Computed values

cubic Cs2 I6 Li1 Sb1 [Fm-3m, No. 225], ε_biax = +0.75% in the (001) plane / SevenNet-0 (machine-learned potential) / lowest Γ-point phonon frequency excluding acoustic modes (imaginary reported as negative) -52.32 1/cm
monoclinic Au1 Cl4 In1 [C2/m, No. 12] / LDA (VWN) / me* 0.41 m0
Zr2InTe3 [P-3m1] / TPSS / average DOS within approximately ±0.2 eV of the Fermi level 0.471 states/eV per atom
ε-Ag3Sn, ε_biax = +1.5% in the (001) plane / MS2 / average DOS within approximately ±0.2 eV of the Fermi level 0.268 states/eV per atom
WMoS2Se2 [P-6m2], +1.5% uniaxial strain along [1-100] / PBE+D3(BJ) / mean transverse strain ε_trans -0.256 %
monoclinic As1 O1 Ta1 [P21/c, No. 14] / MACE-MPA-0 (machine-learned potential) / formation energy from the elements -1.35 eV atom⁻¹
monoclinic Hg3 S2 Te1 [C2, No. 5], C2 site ordering, fraction of unlike pairs = 27% / DFT-LDA / average volume per atom 23.8 Å³/atom
Cu2Al3 [P-3m1] / vdW-DF-cx / average DOS within approximately ±0.2 eV of the Fermi level 0.258 states/eV per atom
ZrSi3C2Ge2 [Amm2] / DFT (PBEsol) / formation energy from the elements 0.18 eV atom⁻¹
tetragonal Ni [I4/mmm, No. 139] / AM05 / average volume per atom 10.4 Å³/atom; vs experimental value: Ni (Fm-3m): volume 10.94 Å³/atom (293 K, diffraction)
tetragonal Cr2 Fe1 N1 Ru1 [P4/mmm, No. 123], ε_biax = +1% in the (110) plane / r²SCAN+rVV10 / average DOS within approximately ±0.2 eV of the Fermi level 1.135 states/eV per atom
Rb2Mn2O3F2 [C2/m] / DFT (r2SCAN) / net magnetic moment μ 0.89 μB per atom
PbZrO3 [P4mm] / hybrid DFT (HSE06) / calculated electronic band gap 3.19 eV
monoclinic Al6 N8 Sn1 Zn1 [Pm, No. 6] / SevenNet-l3i5 (machine-learned potential) / bulk modulus B0 178 GPa
4H-Ge [P63/mmc] / SCAN (remark: doubtful: the gap is so narrow that the bands may be crossed or inverted) / calculated minimum direct energy gap 0.051 eV
TiO2(B) [C2/m, No. 12], under biaxial strain of +3% in the (001) plane, other dimensions fixed / DFT (PBEsol) / average nearest-neighbor distance ⟨dNN⟩ 1.883 Å / shortest Ti–neighbor distance in the first coordination shell 1.779 Å / distance from titanium to the furthest atom in its first coordination sphere 2.161 Å
GeSi5N8 [I-4] / DFT (PBEsol) / me* 0.65 m0
rhombohedral B2 P1 Sb1 [R3m, No. 160], at 8 gigapascals / DFT (PBEsol) / average volume per atom 13.8 Å³/atom
ScNbPS2 [R3m] / PBE+D3(BJ) / average DOS within approximately ±0.2 eV of the Fermi level 0.451 states/eV per atom
MnFeCo6 [P4/mmm] / DFT (PBE) / average DOS within approximately ±0.2 eV of the Fermi level 1.458 states/eV per atom / spin polarization near EF -13.92 % / largest single-site spin moment (m_max) 2.550 μ_B
HfSTe, sheet, +1.5% biaxial strain in its plane / PET-MAD-S 1.6+D3(BJ) (machine-learned potential) / strain energy 4.365 meV atom⁻¹ / average in-plane stress (tensile positive) 1.169 N/m
hexagonal Si2 Sn1 [P6/mmm, No. 191] / GFN1-xTB (tight binding) (remark: doubtful: it relaxed to a cell whose proportions differ from the given one's by over 8%) / average volume per atom 17.1 Å³/atom
Nb3MoS8 [Cm], +2.4% biaxial strain in the (100) plane / DFT-LDA / average DOS within approximately ±0.4 eV of the Fermi level 0.536 states/eV per atom
fct CoPt, spin-polarized, FM / DFT (PBE) / average DOS within approximately ±0.4 eV of the Fermi level 1.163 states/eV per atom / spin polarization near EF -64.54 % / largest single-site spin moment (m_max) 2.010 μ_B; vs experimental value: CoPt (P4/mmm): ordered moment 1.7 μB (for Co, on a powder)